Simulation summary

Formula & Space group & System & measured & Method & Result \\
\hline
orthorhombic GeS & Pnma & +1% biaxial strain in the (100) plane & unstrained GeS (orthorhombic, Pnma): band gap 1.8 eV & PBE0@PBE & computed band gap 2.49 eV \\
CuPt-ordered GaInSb$_2$ & - & P = 4 GPa & - & PBE+D3(BJ) & mean atomic volume 29.6 Å³ per atom \\
low quartz (O$_2$Si) & - & - & O2Si (P42/mnm): optical gap 8.75 eV (single crystal, 290 K, optical absorption threshold) & PBEsol & computed direct band gap 5.935 eV \\
Pb$_2$S$_3$Sn & Immm & - & - & WC & mean atomic volume 24.9 Å³ per atom \\